## Th3P4-type Th₃Sb₄
r2SCAN meta-GGA results
volume: 30 Å³ per atom
measured: volume = 29.51 Å³/atom (diffraction)

## monoclinic NaTaN₂ (P2/c)
r2SCAN meta-GGA results
volume: 12 Å³ per atom

## cubic NaRhPbH₆ (F4̄3m)
r2SCAN meta-GGA results
volume: 11 Å³ per atom

## cubic AgScS₂ (Fd3̄m)
r²SCAN+rVV10 results
volume: 19 Å³ per atom

## monoclinic Na₂MgTiS₄ (P2)
r2SCAN meta-GGA results
volume: 19 Å³ per atom

## In6Te2Se7 (P31m)
DFT (PBE) results
volume: 32 Å³ per atom

## cubic LuAc₂AlO₆ (Fm3̄m)
r2SCAN meta-GGA results
volume: 13 Å³ per atom

## rhombohedral NiHfS₂ (R3m)
r²SCAN+rVV10 results
volume: 18 Å³ per atom

## orthorhombic Th₂ReN₃ (Immm)
r²SCAN+rVV10 results
volume: 15 Å³ per atom

## tetragonal Na₂CdSnS₄ (I4̄2m)
r²SCAN+rVV10 results
volume: 22 Å³ per atom

## KCdAs3O6 (P3)
r2SCAN meta-GGA results
volume: 17 Å³ per atom

## monoclinic Ag₂TaNbO₆ (P2₁)
r2SCAN meta-GGA results
volume: 12 Å³ per atom

## cubic La₃Ga (Pm3̄m)
r2SCAN meta-GGA results
volume: 30 Å³ per atom

## triclinic Mg₃ScAl₅Si₃N₁₂ (P1)
r2SCAN meta-GGA results
volume: 11 Å³ per atom

## orthorhombic RbNaMg₂F₆ (Pmc2₁)
r2SCAN meta-GGA results
volume: 13 Å³ per atom

## cubic ScZrZn₂ (Fm3̄m)
DFT (PBEsol) results
volume: 18 Å³ per atom

## orthorhombic HfP₂S₆ (Fdd2)
r²SCAN+rVV10 results
volume: 26 Å³ per atom

## trigonal Cu₄Zr₃Te₈ (P3m1)
r2SCAN meta-GGA results
volume: 27 Å³ per atom

## AuScS2 (R-3m)
r²SCAN+rVV10 results
volume: 22 Å³ per atom

## Ag3AuBr4 (P-42m)
vdW-DF-cx results
volume: 25 Å³ per atom

## trigonal SrOsRhP₂ (P3₂21)
r2SCAN meta-GGA results
volume: 18 Å³ per atom

## orthorhombic Mo₂ReSiC (Cmcm)
r2SCAN meta-GGA results
volume: 13 Å³ per atom

## monoclinic Zn(IO₃)₂ (P2₁)
r2SCAN meta-GGA results
volume: 15 Å³ per atom

## tetragonal BaZn₄As₃ (P4/mmm), non-spin-polarized
r2SCAN meta-GGA results
volume: 22 Å³ per atom

## orthorhombic Cs₂HfSeS₂ (Cmcm)
r²SCAN+rVV10 results
volume: 34 Å³ per atom

## trigonal Pb₃SnSe₃Br₂ (P3m1)
r²SCAN+rVV10 results
volume: 30 Å³ per atom

## monoclinic Rb₂Zr₂O₅ (C2/m)
r2SCAN meta-GGA results
volume: 19 Å³ per atom

## cubic NaRa (Pm3̄m)
r2SCAN meta-GGA results
volume: 58 Å³ per atom

## tetragonal LaGaO₃ (P4/mbm)
r2SCAN meta-GGA results
volume: 12 Å³ per atom
measured: LaGaO3 (Pnma): volume = 11.78 Å³/atom (diffraction)

## BaSnP2S6 (Pc)
r²SCAN+rVV10 results
volume: 25 Å³ per atom

## tetragonal GeP (I4mm)
DFT (PBEsol) results
volume: 17 Å³ per atom
measured: GeP (C2/m): volume = 20.75 Å³/atom (90 K, diffraction)

## Na3AgSe2 (P-4m2)
HSE06 hybrid DFT results
volume: 25 Å³ per atom